{"compound": "Cs2Zn3S4", "space_group": "Ibam", "method": "r2SCAN+rVV10", "mean atomic volume [Å3/atom]": 25}
{"compound": "Gd(OH)2Cl", "space_group": "P21/m", "method": "r2SCAN meta-GGA", "mean atomic volume [Å3/atom]": 12, "experiment": "volume = 12.16 Å³/atom (293 K, diffraction)"}